Computed values

1. cubic tin diselenide (space group Pa-3): DFT-r2SCAN cell volume per atom 29.7 Å³/atom; vs lab value: SnSe2 (P-3m1): volume = 25.74 Å³/atom (diffraction)
2. tetragonal ZrMg2Ga (space group I4/mmm): DFT (LDA) cell volume per atom 19.8 Å³/atom